First-principles data

We ran DFT-PBEsol on AuPd2La in Pmma, No. 51 and found that its volume is 19.9 Å³ per atom.
When Li6AsBi in Amm2, No. 38 is calculated with DFT (LDA), the volume is 17.5 Å³ per atom.
When Zn3ZrY2 in P-3m1, No. 164 is calculated with DFT-r2SCAN, the volume is 21.1 Å³ per atom.
We ran DFT-r2SCAN on CdPb2SnTe4 in P2/m, No. 10 and found that its volume is 32.5 Å³ per atom.
We ran DFT-HSE06 on Zn3Be2Se5 in R3m, No. 160 and found that its volume is 20.7 Å³ per atom.
When MgAu2Bi in P4/mmm is calculated with PET-OMat-S (machine-learned potential), the volume is 21.3 Å³ per atom.
We ran MEAM (force field) on fcc cobalt metal and found that its volume is 11.1 Å³ per atom. Measurements on it find a volume of 11.13 Å³/atom (diffraction).
When LaH3 (lanthanum(III) hydride) in P63/mmc, No. 194 is calculated with DFT-PBEsol, the volume is 11.9 Å³ per atom.
We ran SevenNet-l3i5 (machine-learned potential) on corundum-type vanadium trioxide and found that its volume is 10.7 Å³ per atom. In experiments on V2O3 (R-3c), the volume is 9.88 Å³/atom (diffraction).
We ran DFT-PBEsol on Ti7ZrO4 in P3m1, No. 156 and found that its volume is 12.4 Å³ per atom.
When AlCuIrZr in F-43m, No. 216 is calculated with DFT-PBEsol, the volume is 15.3 Å³ per atom.
When Al4BaO7 in P63/m, No. 176 is calculated with MACE-MPA-0 (machine-learned potential), the volume is 12.0 Å³ per atom.
When IrLi4O5 in I4/m, No. 87 is calculated with DFT-r2SCAN, the volume is 8.5 Å³ per atom.
When Ge4Sn3Si3C6 in Cm, No. 8 is calculated with DFT-PBEsol, the volume is 15.1 Å³ per atom.
We ran r²SCAN+D3(BJ) on Sn3NbS8 in P2/m, No. 10 and found that its volume is 22.5 Å³ per atom.
We ran PET-OMAD-S (machine-learned potential) on CuBaSi in P-6m2, No. 187 and found that its volume is 24.3 Å³ per atom.